compound & symmetry & theory & remark & RI & optical birefringence & expt. \\
\hline
rubidium titanyl arsenate & Pna21 & B3LYP & of the electrons alone, at long wavelengths & 1.81 & 0.0680 & refractive index 1.8363 (single crystal, at 632.8 nm, middle principal value, 293 K), size of the birefringence 0.0782 (at 1064 nm) \\